DFT results

Task: estimate the r2SCAN+rVV10 result for BiBO3 (P32).
Answer: density 7.12 g/cm³ and cohesive energy 5.47 eV/atom

Task: estimate the DFT-r2SCAN result for CsCuF4 (P4/mmm).
Answer: largest atomic moment 1.06 μB, magnetisation 0.00 T and lead of parallel spins over the best other order -270.2 meV per magnetic atom

Task: estimate the DD-r2SCANH with spin-orbit coupling result for RbF·2H2O (I4/mcm).
Answer: calculated band gap 10.7 eV

Q: What does DFT-r2SCAN give for potassium silver beryllium fluoride (KAgBeF5) (C2/c)?
A: The volume is 14 Å³ per atom.

Task: estimate the HSE06+D3 result for B3SeS4 (P1).
Answer: calculated band gap 2.1 eV

Task: estimate the DFT-r2SCAN result for lithium barium oxide (Li2BaO2) (P-3m1).
Answer: net magnetic moment 0.0 μB per atom

Q: What does DFT-PBE give for thallium copper tin sulfide (Tl2Cu2SnS4) (Ibam)?
A: The formation energy is -0.3 eV per atom.

Task: estimate the DFT-r2SCAN result for MnCo (Pm-3m).
Answer: volume 12 Å³ per atom

Q: What does DFT-HSE06 give for KAuC2 (P4/mmm)?
A: The calculated band gap is 2.8 eV.

Task: estimate the DFT-r2SCAN result for silver manganese gallium telluride (Ag2MnGaTe4) (P2221).
Answer: volume 31 Å³ per atom

Q: What does r2SCAN+U give for lithium iron fluoride (Li4Fe3F12) (R-3)?
A: The density is 3.60 g/cm³ and the energy above competing phases is -2 meV/atom.

Task: estimate the r2SCAN+U+rVV10 result for MnVO3(SO4) (P1).
Answer: calculated band gap 1.7 eV

Task: estimate the r2SCAN+U result for cesium iron fluoride (Cs3Fe2F9) (P63/mmc).
Answer: volume 20 Å³ per atom
In experiments on Cs3Fe2F9 (P63/mmc), the volume is 18.45 Å³/atom (diffraction).

Task: estimate the r2SCANh result for LiB3O5 (Amm2).
Answer: calculated least direct gap 4.54 eV, density 2.19 g/cm³ and energy above competing phases 176 meV/atom
Experimentally, LiB3O5 (Pna21) has a band gap of 7.75 eV (298 K, direct) and a density of 2.47 g/cm³ (single crystal).

Task: estimate the PBEsol+DMFT at 600 K result for Ni3TeO6 (R3).
Answer: magnetic ions' share of the states at the poorer edge of that gap 0.0 %

Task: estimate the r2SCAN+U result for FeO(OH) (I41md).
Answer: volume 10 Å³ per atom
In the lab, FeO(OH) (Cmc21) shows a volume of 9.32 Å³/atom (diffraction).

Q: What does r2SCAN+U give for lutetium iron oxide (LuFe2O4) (R-3m)?
A: The formation energy is -2.4 eV per atom.

Q: What does DFT-r2SCAN give for vanadium iron hydride (VFeH) (Pmma)?
A: The largest atomic moment is 2.07 μB, the magnetisation is 0.00 T, the size of the spin polarisation at Fermi level is 0.0 % and the lead of parallel spins over the best other order is -49 meV per magnetic atom.

Task: estimate the DFT-PBEsol result for Rb3(OH)3·2H2O (Pm).
Answer: formation energy -1.3 eV per atom

Q: What does DFT-PBE give for Ti3Nb3Sb2 (R32)?
A: The density is 7.61 g/cm³, the cohesive energy is 5.61 eV/atom and the states at Fermi level is 1.31 per eV per atom.

Q: What does r2SCAN+U+rVV10 give for MnCl2F (C2/c)?
A: The calculated least direct gap is 0.28 eV.

Task: estimate the r2SCAN+U result for nickel manganese chromium oxide (NiMnCr2O6) (R3).
Answer: density 5.41 g/cm³ and energy above competing phases 9 meV/atom

Q: What does DFT-r2SCAN give for barium cobalt neptunium oxide (Ba2CoNpO6) (Fm-3m)?
A: The volume is 14 Å³ per atom.

Task: estimate the r2SCAN+rVV10 result for copper gold iodide (CuAuI2) (C2/m).
Answer: density 7.36 g/cm³, energy above competing phases 42 meV/atom and cohesive energy 2.81 eV/atom